At the PBEsol level, orthorhombic germanium ditelluride (GeTe2) (Fdd2) (-1.5% (001) biaxial strain) shows a strain-induced change in total energy of 1.704 meV per atom and a mean in-plane stress (negative in compression) of -0.522 GPa.

At the PBEsol level, orthorhombic K2AuBr2Cl2 (Cmmm) shows a polycrystalline shear modulus in the Voigt-Reuss-Hill approximation of 7.05 GPa, an isotropic Young's modulus in the Voigt–Reuss–Hill (VRH) scheme of 17.91 GPa, a maximum phonon frequency at Γ (simulation cell) of 266.6 cm⁻¹, a mixing enthalpy with respect to P4/mmm K2AuBr4 and P4/mmm K2AuCl4 of 0.805 meV per atom, a Voigt-Reuss-Hill Poisson ratio ν_VRH of 0.271 and a longitudinal sound velocity v_l (polycrystalline) of 2.397 km/s.

At the r2SCAN level, hexagonal KGeSb (P63mc) shows a directionally averaged hole effective mass (harmonic mean) of 0.292 m₀.

At the LDA level, tetragonal TiMoNi (I4mm) shows a N(E) within ~0.2 eV of E_F of 0.973 states/eV per atom and a mean magnitude of the group velocity on the Fermi surface of 2.690 10⁵ m/s.

At the r2SCAN level, tetragonal barium orthosilicate (Ba2SiO4) (I4/mmm) shows an atomic volume of 14.0 Å^3/atom. Measurements on Ba2SiO4 (Pnma) find a volume of 15.84 Å³/atom (diffraction).

According to PBEsol, tetragonal LiK3S2 (P-4m2) has a directionally averaged hole effective mass (harmonic mean) of 2.934 m₀.

At the PBEsol level, trigonal LaZrBiO6 (P312) (lattice parameters set to LaZrSbO6 values) shows a lowest ω_opt(Γ) (< 0 if imaginary) of 61.79 cm⁻¹, an average ε_∞ of 4.881, a mean long-wavelength refractive index of 2.209 and an optical birefringence (extraordinary minus ordinary) of -0.232.

At the AM05 level, Sr2AuP (R3m) shows a calculated min. direct gap of 0.562 eV.

At the PET-OMat-S (machine-learned potential) level, monoclinic Ga3Al2Bi3Sb2 (C2) shows an atomic volume of 32.2 Å^3/atom.

At the PBEsol level, NaHg2GaTe4 (I-42m) shows an elastic stiffness constant C44 of 6.89 GPa, a Voigt-Reuss-Hill Poisson ratio ν_VRH of 0.398, a longitudinal sound velocity v_l (polycrystalline) of 2.644 km/s, an aggregate shear-wave velocity V_S of 1.088 km/s and a Debye temperature (elastic) of 113.1 K.

At the optPBE-vdW level, Ca2In3GaTe8 (Pm) (+1.2% biaxial strain in the (010) plane) shows an atomic volume of 35.3 Å^3/atom.

At the r2SCAN level, tetragonal AlGa2PAs2 (I-4m2) shows a formation energy of -0.53 eV/atom.